Calculated properties

* tetragonal In₃Ga₂N₅ (No. 119), O at the N position (next to 4 Ga), substituted fraction x = 1/25: r2SCAN energy of substitution -2.04 eV
* tetragonal Sr₂RhPt₃Si₄ (No. 115): r2SCAN DOS within ~0.4 eV of E_F 0.460 states/eV per atom
* orthorhombic Ti₃IrO (No. 63), Pb at the Ir position, substituted fraction x = 1/6: HSE12+SOC DOS within ~0.4 eV of E_F 0.395 states/eV per atom
* CdI2-type calcium iodide (No. 164), freestanding sheet, 1L: r2SCAN+D3(BJ) cleavage energy E_cl 0.17 J/m²
* (112̄0)-oriented trigonal SrZnBiH surface (No. 156), 6.7-Å-thick slab: HSE06 specific surface energy 0.51 J/m²
* tetragonal MgAgCu₂ (No. 119), neutral missing Cu atom (site 2 of 2), 32 atoms/cell: r2SCAN DOS within ~0.4 eV of E_F 0.280 states/eV per atom
* tetragonal Hf₇C₂N₅ (No. 139), Ti at the Hf position (site 3 of 4), Ti doping level: 14.3%: r2SCAN DOS within ~0.4 eV of E_F 0.258 states/eV per atom
* cubic Ta₃Sn (No. 223): r2SCAN lattice constant a 5.295 Å; vs expt.: a = 5.278 Å (X-ray diffraction)
* (001)-oriented cubic AgAl surface (No. 227), 8.0-Å-thick slab: LDA specific surface energy 1.29 J/m²
* hexagonal ScTiNi₄Ga₂ (No. 187), neutral missing Ni atom (next to 3 Ga, 4 Ni, 3 Sc and 1 Ti), 32 atoms/cell: r2SCAN DOS within ~0.4 eV of E_F 0.670 states/eV per atom
* orthorhombic TiNb₅Ta₂C₆ (No. 38): HSEsol DOS within ~0.4 eV of E_F 0.343 states/eV per atom, mixing enthalpy with respect to Cmcm Ti₃TaC₃ and Cmcm Nb₃TaC₃ -5.823 meV atom⁻¹
* SrRh2 (P63/mmc), (10-10) surface, 4.7 Å film: r2SCAN+SOC electron work function 2.49 eV
* η-Nb₃Cr₃C, W at the Nb position, substituted fraction x = 1/12: PET-OMat-S (machine-learned potential) energy of substitution 0.30 eV
* cubic BeCd₃Te₄ (No. 215): PBEsol average volume per atom 30.8 Å³ per atom
* MgNbPt2 (P4/mmm), (110) surface, 6.1 Å film: optB88-vdW calculated E_gap 0.00 eV
* MgSnSi2O6 (R3), sheet, 2 layers: r2SCAN+D3(BJ) cleavage energy E_cl 0.36 J/m²
* rhombohedral In₃N₂P (No. 146), neutral missing P atom (site 1 of 2), 24-atom cell, μ_i = μ_i(pure element): PET-MAD-S 1.6 (machine-learned potential) E_form 1.25 eV
* (110)-oriented tetragonal Sc₂ZrPd surface (No. 123), 11.6-Å-thick slab: HSE06 electron work function 3.39 eV
* tetragonal Mg₂YSnN (No. 123), neutral Sn-on-Y antisite defect, 30-atom cell, μ_i = μ_i(pure element): PBEsol E_form 3.92 eV
* hexagonal SrCo₃Ge₂ (No. 191), As at the Ge position, substituted fraction x = 1/12: HISS DOS within ~0.4 eV of E_F 0.305 states/eV per atom
* tetragonal K₂Na₂SSe (No. 99), I at the S position, substituted fraction x = 1/4: PBEsol (remark: doubtful) energy of substitution 1.12 eV
* rhombohedral Mn₂AuN (No. 166), neutral missing Mn atom, 28-atom cell, μ_i = μ_i(pure element): HSE06 (remark: doubtful: it includes the strain energy of another functional's geometry) E_form 1.62 eV
* (101̄1)-oriented rhombohedral Co₇Pt₆ surface (No. 166), 4.0-Å-thick slab: PBEsol electron work function 5.18 eV
* monoclinic Mg₆ZnHgSe₆Te₂ (No. 8): SCAN+rVV10 average volume per atom 27.3 Å³ per atom
* tetragonal Y₃PSb₂ (No. 139): LDA (remark: doubtful: it includes the strain energy of another functional's geometry) heat of formation -1.30 eV per atom
* Y6AlSb2 (P-62m), (10-10) surface, 21.2 Å film: r2SCAN+SOC DOS within ~0.2 eV of E_F 1.194 states/eV per atom
* (110)-oriented orthorhombic Rh₃Ni surface (No. 47), 4.3-Å-thick slab: PBEsol mean nearest-neighbor separation 2.551 Å, separation of the film's two opposite outermost atomic planes 2.088 Å, shortest interatomic distance 2.528 Å
* (110)-oriented tetragonal Ir₄Co surface (No. 87), 12.6-Å-thick slab: HSE12s DOS within ~0.2 eV of E_F 0.558 states/eV per atom, spin polarization near the Fermi level -6.99 %, largest local spin magnetic moment μ_spin 2.536 μB
* orthorhombic ZrTiN (No. 59), C at the N position, substituted fraction x = 1/8: SevenNet-l3i5 (machine-learned potential) energy of substitution 1.93 eV
* (100)-oriented tetragonal uranium oxyselenide surface (No. 129), 5.7-Å-thick slab: r2SCAN net magnetic moment μ 0.67 Bohr magnetons per atom
* trigonal W₂TiSiC₄ (No. 156): r2SCAN+SOC DOS within ~0.2 eV of E_F 0.426 states/eV per atom
* (100)-oriented tetragonal CaBiO₂I surface (No. 107), 6.0-Å-thick slab: LDA calculated E_gap 0.26 eV